{"formula": "antiperovskite SnCa3O", "case": "uniaxial [111] strain of -4.5%", "xc": "rev-vdW-DF2", "lowest ω_opt(Γ) (< 0 if imaginary) [cm⁻¹]": 109.9}
{"formula": "monoclinic WSc2C2", "sg": "C2/c, No. 15", "xc": "MACE-MPA-0 (machine-learned potential)", "remark": "without LO-TO splitting", "ω_max(Γ) [cm⁻¹]": 652}
{"formula": "tetragonal Au2PtTi", "sg": "P4/mmm, No. 123", "xc": "DFT (LDA)", "ΔHf [eV/atom]": -0.30}
{"formula": "tetragonal CaSrSi", "sg": "P42/mmc, No. 131", "xc": "DFT (LDA)", "ΔHf [eV/atom]": -0.41}
{"formula": "hexagonal Ga2SrP2", "sg": "P63/mmc, No. 194", "case": "keeping the SrAl2P2 lattice", "xc": "hybrid DFT (HSE06)", "theoretical energy band gap [eV]": 0.77}
{"formula": "triclinic TiHf3Se8", "sg": "P1, No. 1", "xc": "DFT-PBEsol", "bulk modulus K [GPa]": 53}
{"formula": "trigonal TiLi2N2", "sg": "P-3m1, No. 164", "case": "uniaxial [1-100] strain of +2.4%", "xc": "DFT-PBEsol", "remark": "without LO-TO splitting", "ω_max(Γ) [cm⁻¹]": 677}
{"formula": "cubic antiperovskite Ca3GeO", "sg": "Pm-3m, No. 221", "xc": "PET-OMat-S (machine-learned potential)", "mean atomic volume [Å³/atom]": 21.3, "lab value": "volume 21.14 Å³/atom (diffraction)"}
{"formula": "tetragonal Mo2V5", "sg": "I4/mmm, No. 139", "case": "at 2.5 GPa", "xc": "HSE03", "average DOS within approximately ±0.2 eV of the Fermi level [states/eV per atom]": 1.004}
{"formula": "rhombohedral B4PAs2Sb", "sg": "R3m, No. 160", "case": "under biaxial strain of +0.5% in the (11-20) plane", "xc": "SevenNet-l3i5 (machine-learned potential)", "mean atomic volume [Å³/atom]": 14.4}
{"formula": "tetragonal CoFe2Ge", "sg": "P4/mmm, No. 123", "case": "ε_biax = +1% in the (100) plane, all other strains zero", "xc": "BEEF-vdW", "magnetization M [Bohr magnetons per atom]": 1.35, "lab value": "unstrained CoFe2Ge (F-43m): saturation moment per atom 1.25 μB (polycrystal, 5 K, SQUID magnetometry at 5 T)"}
{"formula": "orthorhombic AlMo5", "sg": "Cmmm, No. 65", "xc": "DFT (r2SCAN)", "electron-phonon mass enhancement parameter λ": 0.715, "conduction-electron mean free path at 300 K [nm]": 2.880}
{"formula": "rhombohedral Cd2HgBeS4", "sg": "R3m, No. 160", "xc": "r2SCAN+rVV10+SOC", "conduction-band effective mass [m₀]": 0.16}
{"formula": "monoclinic SnNaH", "sg": "P21/m, No. 11", "xc": "DFT-PBEsol", "Voigt–Reuss–Hill shear modulus [GPa]": 12.70, "VRH Young's modulus [GPa]": 31.64, "Poisson's ratio (Hill)": 0.245, "polycrystalline longitudinal sound velocity [km/s]": 3.156, "aggregate shear-wave velocity VS [km/s]": 1.833, "Debye temperature from elastic constants [K]": 219.9}
{"formula": "rhombohedral B4PAsSb2", "sg": "R3m, No. 160", "xc": "DFT (LDA)", "conduction-band effective mass [m₀]": 0.33}
{"formula": "tetragonal Al5P4As", "sg": "I-4, No. 82", "case": "at 1 GPa", "xc": "DFT (r2SCAN)", "mean atomic volume [Å³/atom]": 20.7}
{"formula": "α-ZrSi", "xc": "DFT-PBEsol", "aggregate shear-wave velocity VS [km/s]": 4.173, "Debye temperature from elastic constants [K]": 532.0}
{"formula": "orthorhombic Sn2GeSi", "sg": "Pmm2, No. 25", "xc": "mBEEF", "mean atomic volume [Å³/atom]": 27.7}
{"formula": "orthorhombic SnSi3C2Ge2", "sg": "Pmm2, No. 25", "xc": "SevenNet-0 (machine-learned potential)", "remark": "doubtful: it relaxed to a cell whose proportions differ from the given one's by over 8%; without LO-TO splitting", "ω_max(Γ) [cm⁻¹]": 773}
{"formula": "SrRuIrGa2", "sg": "I-4m2", "xc": "PET-OMat-S (machine-learned potential)", "lowest ω_opt(Γ) (< 0 if imaginary) [cm⁻¹]": 39.52}
{"formula": "monoclinic MgP2O6", "sg": "C2/m, No. 12", "xc": "HISS+SOC", "theoretical energy band gap [eV]": 8.59}
{"formula": "rhombohedral GeSi9", "sg": "R3m, No. 160", "xc": "DFT (r2SCAN)", "theoretical energy band gap [eV]": 0.73}
{"formula": "rhombohedral Ga5InSb6", "sg": "R3, No. 146", "case": "under biaxial strain of +1% in the (0001) plane", "xc": "DFT (r2SCAN)", "elastic strain energy [meV atom⁻¹]": 2.284, "average in-plane stress (σxx + σyy)/2 (tensile > 0) [GPa]": 1.194}
{"formula": "orthorhombic MgFr2Te2", "sg": "Ibam, No. 72", "xc": "hybrid DFT (HSE06)", "theoretical energy band gap [eV]": 2.59}